{"formula": "orthorhombic F5 K1 Zr1", "sg": "Immm, orthorhombic", "xc": "DFT-PBEsol", "elastic Debye temperature [K]": 261.8}
{"formula": "tetragonal F4 Fr2 H2 K1 Sb1", "sg": "I4/mmm, tetragonal", "xc": "DFT-HSE06", "elastic Debye temperature [K]": 188.4}
{"formula": "orthorhombic Ga2 Se1 Te2", "sg": "Imm2, orthorhombic", "xc": "DFT-PBEsol", "elastic Debye temperature [K]": 193.3}
{"formula": "IrAg2Cu3", "sg": "P2/m", "xc": "DFT-PBEsol", "elastic Debye temperature [K]": 288.5}
{"formula": "rhombohedral Ba4 Br1 H1 N2", "sg": "R-3m, rhombohedral", "xc": "DFT-PBEsol", "elastic Debye temperature [K]": 215.9}
{"formula": "trigonal C1 Ge8 Si3", "sg": "P3m1, trigonal", "xc": "DFT-HSE06", "elastic Debye temperature [K]": 416.1}
{"formula": "SnPb3O6", "sg": "R3", "xc": "SevenNet-0 (machine-learned potential)", "elastic Debye temperature [K]": 165.4}
{"formula": "In3GaAl3As7", "sg": "R3m", "xc": "DFT-PBEsol", "elastic Debye temperature [K]": 297.2}
{"formula": "tetragonal Cd1 Pt3", "sg": "P4/mmm, tetragonal", "xc": "BEEF-vdW", "elastic Debye temperature [K]": 226.7}
{"formula": "TaNb3AsBi3", "sg": "Pmm2", "xc": "DFT-PBEsol", "elastic Debye temperature [K]": 266.9}
{"formula": "orthorhombic Pt1 Si3 Ti4", "sg": "Cmmm, orthorhombic", "xc": "DFT-PBEsol", "remark": "doubtful: it relaxed to a cell whose proportions differ from the given one's by over 8%", "elastic Debye temperature [K]": 461.0}
{"formula": "rhombohedral Ir1 Rh1", "sg": "R-3m, rhombohedral", "xc": "DFT-PBEsol", "elastic Debye temperature [K]": 474.9}
{"formula": "hexagonal Hf1 Li1 Zn1", "sg": "P-6m2, hexagonal", "xc": "DFT-PBEsol", "elastic Debye temperature [K]": 290.5}
{"formula": "Cd3SnS2Se2", "sg": "Cmmm", "xc": "DFT-PBEsol", "elastic Debye temperature [K]": 260.1}
{"formula": "tetragonal Ge1 N4 Si1 Sr2", "sg": "I-4, tetragonal", "xc": "DFT-PBEsol", "elastic Debye temperature [K]": 501.5}
{"formula": "Cd2Sn2AsP3", "sg": "C2", "xc": "DFT (LDA)", "elastic Debye temperature [K]": 280.4}
{"formula": "orthorhombic Bi2 Pt1 Sr1", "sg": "Cmmm, orthorhombic", "xc": "DFT-HSE06", "elastic Debye temperature [K]": 146.9, "experiment": "Bi2 Pt1 Sr1 (orthorhombic LuNiSn2-type, Pnma): Debye temperature = 173 K (ceramic, calorimetric, low-temperature heat capacity)"}
{"formula": "monoclinic Ca3 O6 W1", "sg": "C2/m, monoclinic", "xc": "DFT-PBEsol", "elastic Debye temperature [K]": 469.1}
{"formula": "MoNiGe", "sg": "P-6m2", "xc": "DFT-PBEsol", "elastic Debye temperature [K]": 430.1}
{"formula": "orthorhombic In3 P1 Sb2", "sg": "Pmm2, orthorhombic", "xc": "PET-OMat-S (machine-learned potential)", "elastic Debye temperature [K]": 210.9}
{"formula": "hexagonal Cd1 K1 P1", "sg": "P6_3/mmc, hexagonal", "xc": "PBEsol+D3(BJ)", "elastic Debye temperature [K]": 285.4}
{"formula": "orthorhombic Al1 Mo3 Ni3 Ti5", "sg": "Cmm2, orthorhombic", "xc": "EAM (force field)", "elastic Debye temperature [K]": 381.8}
{"formula": "Hf2N2Se", "sg": "Immm", "xc": "PET-OMat-S (machine-learned potential)", "elastic Debye temperature [K]": 305.1}
{"formula": "trigonal Ag2 S2 Sr1", "sg": "P-3m1, trigonal", "xc": "DFT-PBEsol", "elastic Debye temperature [K]": 260.9}